According to GGA-PBEsol, PbMgSSe (P4/mmm, #123) has a lowest optical-branch frequency at the BZ center (negative for an imaginary mode) of -116.1 cm-1.
According to MACE-MPA-0 (machine-learned potential), ordered Ta0.5Nb0.5P (Imm2, #44) (+0.5% uniaxial strain parallel to [010]) has a lowest optical-branch frequency at the BZ center (negative for an imaginary mode) of 120.7 cm-1.
At the GFN1-xTB (tight binding) level, HfSi5N8 (R-3m, #166) shows a lowest optical-branch frequency at the BZ center (negative for an imaginary mode) of 136.6 cm-1.
At the GGA-PBE level, wurtzite MgTe (P63mc) (+1.5% biaxial strain in the (0001) plane) shows a lowest optical-branch frequency at the BZ center (negative for an imaginary mode) of 40.61 cm-1.
According to revPBE, BeZnSe2 (P3m1) (+1.5% shear strain between [0001] and [11-20]) (remark: doubtful) has a lowest optical-branch frequency at the BZ center (negative for an imaginary mode) of 72.30 cm-1.
According to PET-OMAD-S (machine-learned potential), GeSi2C2Sn (Imm2) has a lowest optical-branch frequency at the BZ center (negative for an imaginary mode) of 77.03 cm-1.
At the r²SCAN level, CaMgSi (Pnma) shows a lowest optical-branch frequency at the BZ center (negative for an imaginary mode) of 125.7 cm-1.
According to GGA-PBEsol, GaAl2As3 (P3m1, #156) has a lowest optical-branch frequency at the BZ center (negative for an imaginary mode) of 58.39 cm-1.
At the PET-MAD-S 1.6 (machine-learned potential) level, 4H-germanium shows a lowest optical-branch frequency at the BZ center (negative for an imaginary mode) of 47.87 cm-1.
At the PET-MAD-S 1.6 (machine-learned potential) level, Cs2RbYF6 (Fm-3m, #225) shows a lowest optical-branch frequency at the BZ center (negative for an imaginary mode) of -71.98 cm-1.
At the LDA level, LaTaO4 (P-4m2) shows a lowest optical-branch frequency at the BZ center (negative for an imaginary mode) of -198.2 cm-1, an average high-frequency dielectric constant of 6.271, an orientationally averaged refractive index in the long-wavelength limit of 2.504 and a birefringence (n_e − n_o) of -0.176. Measurements on LaTaO4 (monoclinic P21/c) find an electronic permittivity of 4.63 (ceramic, 300 K, infrared reflectivity fit).
At the PBE+D3 level, sellaite (magnesium difluoride) shows a lowest optical-branch frequency at the BZ center (negative for an imaginary mode) of 79.94 cm-1.
At the SevenNet-0+D3(BJ) (machine-learned potential) level, Sr2ZrTiO6 (Amm2, #38) shows a lowest optical-branch frequency at the BZ center (negative for an imaginary mode) of 62.73 cm-1.
At the GGA-PBEsol level, HfZrN (Cmmm, #65) (+2% uniaxial strain parallel to [010]) shows a lowest optical-branch frequency at the BZ center (negative for an imaginary mode) of 22.13 cm-1.
According to GGA-PBE, cubic perovskite barium zirconium oxide (at 4.5 GPa) has a lowest optical-branch frequency at the BZ center (negative for an imaginary mode) of 97.89 cm-1, an average high-frequency dielectric constant of 4.865, an orientationally averaged refractive index in the long-wavelength limit of 2.206 and a birefringence (n_e − n_o) of 0.000. In the lab, BaZrO3 (Pm-3m) at ambient pressure shows an electronic permittivity of 4.
According to SevenNet-0 (machine-learned potential), SrTi2HfO6 (P4/mmm, #123) has a lowest optical-branch frequency at the BZ center (negative for an imaginary mode) of -187.8 cm-1.